DFT results

Formula, Symmetry, Case, experiment, Theory, Remark, Atomic volume [Å^3/atom]
monoclinic InSe, -, at 1.5 GPa, -, vdW-DF-cx, -, 25.0
Ge2SiC, Pmm2, +2% uniaxial strain along [010], -, PET-MAD-S 1.6 (machine-learned potential), doubtful: it relaxed to a cell whose proportions differ from the given one's by over 8%, 16.1
cubic SnSrO₃, Pm3̄m, -, SnSrO3 (Pnma): volume 13.07 Å³/atom (diffraction), PBEsol, -, 13.3
TiO2, Fd-3m, -, TiO2 (P42/mnm): volume 10.41 Å³/atom (diffraction), rigid-ion Morse (force field), -, 23.3
Ni₆CoMn, Pmm2, +3% uniaxial strain along [001], -, PET-OMat-S (machine-learned potential), -, 11.2
C15 Cr₂Nb, Fd3̄m, +3% biaxial strain in the (001) plane, unstrained Cr2Nb (Fd-3m): volume 14.13 Å³/atom (diffraction), SevenNet-l3i5 (machine-learned potential), -, 14.3
MgNi₄Ge, P6̄m2, -, -, PET-OMat-S (machine-learned potential), -, 12.1
AlLaO₃, P3m1, -, AlLaO3 (Pm-3m): volume 11.08 Å³/atom (diffraction), LDA, -, 12.6
In₂Ag₈AuSb, Amm2, +1.6% biaxial strain in the (001) plane, -, PBEsol, -, 18.5
CrCuO₂, C2/m, -, CrCuO2 (R-3m): volume 10.91 Å³/atom (diffraction), PET-OMat-S+D3(BJ) (machine-learned potential), -, 11.2
ZnTe, P6₄22, -, ZnTe (F-43m): volume 28.08 Å³/atom (diffraction), PBEsol, -, 25.1
Ag₂KPS₄, I4̄2m, -, volume 22.56 Å³/atom (diffraction), PBE, -, 23.4
MgB2TiO6, R-3, -0.8% biaxial strain in the (11-20) plane, -, PBE, -, 9.3
Fe, Fm3̄m, -, volume 11.58 Å³/atom (diffraction), MACE-MPA-0 (machine-learned potential), -, 10.3
AuGa3, Pm-3n, -, -, r2SCAN, -, 17.9
CrNb₂Sr₃O₉, P3̄m1, -, -, PBE+U, -, 13.1